Computed values

| formula | space group | case | expt. | functional | remark | electron affinity χ [eV] |
|---|---|---|---|---|---|---|
| rhombohedral Zn2PI | R3m, #160 | ultrathin sheet, 1 layer | - | HSE06+D3(BJ) | doubtful | 2.38 |
| orthorhombic BAlN2 | Pmn21, #31 | (010) face, 10.1 Å film | - | DFT-PBEsol | - | 4.65 |
| trigonal In2GaAlN4 | P3m1, #156 | (11-20) face, 8.4 Å film | - | PBE0@PBE | - | 4.03 |
| rhombohedral KYS2 | R-3m, #166 | (11-20) face, 4.1 Å film | - | HSE06@PBE | - | 1.93 |
| tetragonal scheelite bismuth vanadate | - | (001) face, 11.6 Å film | - | DFT (r2SCAN) | - | 5.12 |
| In5GaTe2Se4 | - | sheet | - | DFT-PBEsol | doubtful | 4.47 |
| Ti2CO2 | I-4m2 | sheet, 3 layers | - | DFT (LDA) | - | 6.16 |
| α-germanium selenide | - | ultrathin sheet, 2 layers | GeSe (Pnma): electron affinity = 4.27 eV (ionisation energy less the band gap) | rev-vdW-DF2 | - | 3.73 |